AsSCl [P3m1, trigonal] by HSE06+D3(BJ) -> calculated band gap Eg 2.0 eV
wurtzite gallium monophosphide [P6_3mc, hexagonal], -1.5% biaxial strain in the (10-10) plane by M06-SX -> calculated band gap Eg 2.0 eV [observed: GaP (wurtzite, P63mc): band gap = 2.13 eV (nanostructure, 4 K)]
ZnHgCd2Se4 [Cm, monoclinic], -0.8% biaxial strain in the (001) plane by DFT-LDA (remark: doubtful: the gap is so narrow that the bands may be crossed or inverted) -> calculated band gap Eg 0.0 eV
ScSb3Se6 [R3m, rhombohedral] by HSE06+D3(BJ) -> calculated band gap Eg 0.7 eV